Simulation summary

compound; space group; case; observed; method; remark; result
B21W5; P63/m; -; -; optB88-vdW; -; volume 8.6 Å³ per atom
B6Ca10Ge16O51; Pba2; -; -; LAK; -; formation energy -2.43 eV per atom
CuLaOTe; P4/nmm; -; a = 4.181, c = 9.342 Å (Rietveld refinement of powder diffraction); optB88-vdW; -; "lattice constant a 4.188 Å; lattice constant c 9.375 Å"
cubic F2Pb; -; -; highest zone-centre phonon 257 cm⁻¹ (300 K, Raman scattering); r2SCAN; without LO-TO splitting; highest zone-center phonon 250 cm⁻¹
CsHO; Cmc21; -; -; PBE0; -; calculated band gap 6.04 eV
O5S2Sm2Ti2; I4/mmm; -; band gap 2.0 eV (approximate value); HSE06+D3; 4f levels left out; calculated least direct gap 1.99 eV
rutile-type H2Mg; -; -; formation enthalpy -75.3 kJ/mol, or -0.26 eV/atom (298.15 K); optB86b-vdW; -; formation energy -0.26 eV per atom
cubic AlP; -; -; electronic permittivity 7.5 (300 K); HSE06+D3; -; electronic permittivity 7.20
B3NaO5; P21/c; -; formation enthalpy -2299.1 kJ/mol (monoclinic, 298 K); B3LYP; -; formation energy -2.62 eV per atom
Cl3V; R-3; -; -; MS2; -; spin moment of V 1.71 μB
gamma-CuI; F-43m; r2SCAN+rVV10 optimized structure; refractive index 2.346 (at 589 nm, 298 K); PBEsol; on the structure from r²SCAN+rVV10, of the electrons alone, at long wavelengths; "refractive index 2.58; birefringence 0.000"
pyrochlore La2Hf2O7; Fd-3m; -; -; revPBE+D3; -; volume 14.2 Å³ per atom
α-B6O; -; -; -; r²SCANh; -; calculated least direct gap 2.73 eV
delta3-MoN; -; -; a = 5.725, c = 5.608 Å (hexagonal, N superlattice); HSE06; -; "lattice constant a 5.692 Å; lattice constant c 5.601 Å"
Fe2BP3O12; P63/m; -; volume 11.49 Å³/atom (293 K, diffraction); r²SCAN+rVV10; -; volume 11.3 Å³ per atom
zinc-blende InSb; F-43m; -; a = 6.47 Å (zinc blende, principal phase of zone-levelled In-Sb-Te ingot, X-ray diffraction); PBEsol; -; lattice constant a 6.519 Å